According to PBE0@PBE, the KAgSiO3 (001) surface (C2/c, #15) (10.0 Å thick film) has an IP of 5.43 eV.
At the PBE+D3(BJ) level, the Ga2AlB2P5 (11-20) surface (R3m, #160) (3.6 Å thick film) shows an IP of 5.34 eV.
According to vdW-DF-cx, the ordered Sc0.5In0.5N (110) surface (P4/mmm, #123) (11.4 Å thick film) has an IP of 3.92 eV.
According to DFT-PBEsol, the ordered Si0.5Ge0.5 (100) surface (Iba2, #45) (film thickness: 6.8 Å, termination: H) has an IP of 4.20 eV.
According to optB88-vdW, a (001)-oriented film of cesium chloride (CsCl) (thickness of about 14 Å, with substitution of the outermost Cs by Rb) has an IP of 6.16 eV.
According to DFT-r2SCAN, the α-cristobalite-like carbon dioxide (100) surface (P41212, #92) (4.0 Å thick film) has an IP of 8.32 eV.
At the DFT-PBE level, a (001)-oriented film of zirconia (ZrO2) (thickness ≈ 8 Å) shows an IP of 5.16 eV.
At the rVV10 level, an isolated sheet of orthorhombic germanium monosulfide (3-layer slab) shows an IP of 5.12 eV. As measured, GeS (orthorhombic layered, Pnma) has an ionisation energy of 5.74 eV (XPS).
According to DFT-PBEsol, the (010) surface of gold(III) oxide (Au2O3) (Fdd2, #43) (12.8 Å thick film) has an IP of 6.55 eV.
According to DFT-PBE, the B2NP (11-20) surface (R3m, #160) (5.8 Å thick film) has an IP of 5.38 eV.
At the DFT-PBEsol level, the (100) surface of indium oxide (In2O3) (C2/m, #12) (17.4 Å thick film) shows an IP of 6.43 eV. As measured, In2O3 (Ia-3) has an ionisation energy of 8.15 eV.
At the DFT-PBE level, the ordered InSe0.5S0.5 (100) surface (Pmn21, #31) (6.1 Å thick film) shows an IP of 5.30 eV.
At the HSE06+D3(BJ) level, the (11-20) surface of Al2NP (P3m1) (3.5 Å film) shows an IP of 6.38 eV.
According to PBE+D3, the Rb4HCl3 (110) surface (P4/mmm, #123) (16.2 Å thick film) has an IP of 3.90 eV.
At the DFT-PBE level, the (010) surface of bismuth niobate (BiNbO4) (P2/c, #13) (17.2 Å thick film) shows an IP of 6.90 eV.
At the B3LYP level, the TiGeO4 (100) surface (Cmmm, #65) (12.8 Å thick film) shows an IP of 8.96 eV.